{"formula": "Ti4Sn3SrO12", "sg": "#38", "case": "under 16 GPa pressure", "xc": "DFT (r2SCAN)", "cell volume per atom [Å³/atom]": 11.4}
{"formula": "AlCuRu2", "sg": "#123", "xc": "vdW-DF-C09", "cell volume per atom [Å³/atom]": 12.9}
{"formula": "AsS2", "sg": "#12", "case": "-1% strain applied along the [010] axis", "xc": "optPBE-vdW", "cell volume per atom [Å³/atom]": 24.3}
{"formula": "Ti3MoRu3Co", "sg": "P4mm", "xc": "CHGNet 0.3.0 (machine-learned potential)", "cell volume per atom [Å³/atom]": 14.3}
{"formula": "Al2Ru3B2", "sg": "#65", "xc": "hybrid DFT (HSE06)", "cell volume per atom [Å³/atom]": 11.0}
{"formula": "ZnHgTe2", "sg": "#186", "xc": "DFT (r2SCAN)", "cell volume per atom [Å³/atom]": 31.8}
{"formula": "Bi2Zn4CsAs", "sg": "#123", "xc": "DFT (PBEsol)", "cell volume per atom [Å³/atom]": 26.5}
{"formula": "In4P2BiSb", "sg": "#25", "case": "-0.5% strain applied along the [100] axis", "xc": "MACE-MPA-0+D3(BJ) (machine-learned potential)", "cell volume per atom [Å³/atom]": 30.9}
{"formula": "thallium lead trichloride", "sg": "#62", "xc": "PET-MAD-S 1.6 (machine-learned potential)", "cell volume per atom [Å³/atom]": 29.8}
{"formula": "In2Au2Sb", "sg": "#164", "xc": "DFT (r2SCAN)", "cell volume per atom [Å³/atom]": 24.1}
{"formula": "C3H9In", "sg": "#86", "observed": "volume = 10.27 Å³/atom (100 K, diffraction)", "xc": "PET-OMat-S+D3(BJ) (machine-learned potential)", "cell volume per atom [Å³/atom]": 9.8}
{"formula": "Ca3BaS4", "sg": "#65", "case": "atomic ordering with P2/m symmetry", "xc": "PET-OMat-S (machine-learned potential)", "cell volume per atom [Å³/atom]": 26.0}